DFT results

rVV10 run on Se3S (P1) finished: calculated VBM–CBM gap = 1.00 eV
PBEsol run on ordered Mg0.75Cd0.25O (Pmm2) finished: compression modulus = 127 GPa
TM run on CuHg5 (P4/mmm) finished: electronic DOS in a window of about ±0.2 eV centered on the Fermi energy = 0.346 states/eV per atom
LDA run on CdFe2Y3 (P4/mmm), same cell size and shape as Y3Fe2Zn finished: net magnetic moment μ = 0.07 μ_B/atom
r2SCAN run on HfZr2O3 (P-62c) finished: ΔEf = -2.86 eV per atom
PBEsol run on ZnHg2Cd2S5 (R3m) finished: compression modulus = 63 GPa
PBEsol run on Cr2MnMo6W3 (Imm2) finished: V/N = 14.4 Å3/atom
LDA run on B3AlP3As (Amm2), at 1.5 GPa (remark: without LO-TO splitting) finished: highest Γ-point phonon frequency = 713 1/cm
LDA run on rocksalt indium mononitride finished: V/N = 12.2 Å3/atom [experimental value: InN (P63mc): volume = 15.39 Å³/atom (diffraction)]
LDA run on CsIrS2 (P-3m1) finished: compression modulus = 90 GPa
MACE-MPA-0+D3(BJ) (machine-learned potential) run on Zn2CaSrCl8 (I-4), under +3.6% shear between [001] and [110] finished: E(ε) − E(0) = 1.049 meV/atom, shearing stress (τ) = 0.380 GPa
HSE06 run on Ni2Pt4ZrHf (I4/mmm) finished: V/N = 15.0 Å3/atom
revTPSS run on PtTiS2Se2 (P-3m1) finished: electronic DOS in a window of about ±0.2 eV centered on the Fermi energy = 0.323 states/eV per atom
PBEsol run on Ga5IrSc3 (P-62m) finished: second-order elastic constant C33 = 193.1 GPa, second-order elastic constant C44 = 86.57 GPa, Poisson's ratio νH in the Hill approximation = 0.242, longitudinal wave velocity of the polycrystalline aggregate = 5.275 km s⁻¹, transverse elastic wave velocity in the polycrystal = 3.076 km s⁻¹, Debye characteristic temperature from elastic data = 394.8 K
HSE06 run on NaKF2 (R-3m) finished: V/N = 15.8 Å3/atom
PET-OMAD-S (machine-learned potential) run on Ag2La2O5 (C2/m), under 2 GPa finished: lowest zone-center optical phonon frequency (negative if imaginary) = 64.48 1/cm
PBEsol run on ZnC4H4Se3S (P1) finished: V/N = 17.7 Å3/atom
PBEsol run on Sc3Te2Se (P-3m1) finished: second-order elastic constant C33 = 102.1 GPa, second-order elastic constant C44 = 58.60 GPa, Poisson's ratio νH in the Hill approximation = 0.296, longitudinal wave velocity of the polycrystalline aggregate = 4.638 km s⁻¹, transverse elastic wave velocity in the polycrystal = 2.496 km s⁻¹, Debye characteristic temperature from elastic data = 292.6 K
r2SCAN run on Zn2InPdBa (I4mm), same cell size and shape as BaPdInSn2 finished: ρ × λ parallel to the c axis = 30.95 10⁻¹⁶ Ω m²
PET-OMat-S (machine-learned potential) run on BaNiCuSi (P63mc) finished: ΔEf = -0.33 eV per atom
PBEsol run on Rb2LuGaBr5Cl (P1) finished: average bond length from Cl to its 2 closest atoms = 2.750 angstrom
PBEsol run on ordered Hf0.5Zr0.5Cu (P4mm) finished: V/N = 16.6 Å3/atom
MACE-MPA-0 (machine-learned potential) run on Al4In4P3As5 (Cm) finished: V/N = 25.1 Å3/atom
r2SCAN run on AlCuPdRh (F-43m), +3% biaxial (111) strain at constant perpendicular cell length (remark: without LO-TO splitting) finished: highest Γ-point phonon frequency = 278 1/cm
PBEsol run on MoSiC2 (R3m) finished: electronic DOS in a window of about ±0.2 eV centered on the Fermi energy = 0.396 states/eV per atom, mean carrier speed at the Fermi energy = 3.137 10⁵ m/s, G_Hill = 98.32 GPa, aggregate Young's modulus Y (VRH) = 257.3 GPa, second-order elastic constant C11 = 389.0 GPa, second-order elastic constant C12 = 156.8 GPa
GLLB-SC run on GaTaSeCl4 (C2), -3% strain applied along the [100] axis finished: calculated VBM–CBM gap = 2.51 eV
HSE06 run on Ga3Al2P2Sb3 (R3m) finished: ΔEf = -0.36 eV per atom
PBEsol run on Mg2HgO3 (P4/nmm) finished: electronic DOS in a window of about ±0.4 eV centered on the Fermi energy = 0.071 states/eV per atom
r2SCAN+D3(BJ) run on Al2Mg2Se5 (P-3m1) finished: lowest zone-center optical phonon frequency (negative if imaginary) = 37.81 1/cm
PET-OMat-S (machine-learned potential) run on PtNb (Pmma) finished: V/N = 16.6 Å3/atom
HISS run on Co2Ru3W (P-6m2) finished: electronic DOS in a window of about ±0.2 eV centered on the Fermi energy = 0.503 states/eV per atom, DOS spin polarization near EF = -19.10 %, largest local magnetic moment (spin contribution) = 2.438 μB
PBEsol run on Hg2OTe (Cm) finished: V/N = 23.7 Å3/atom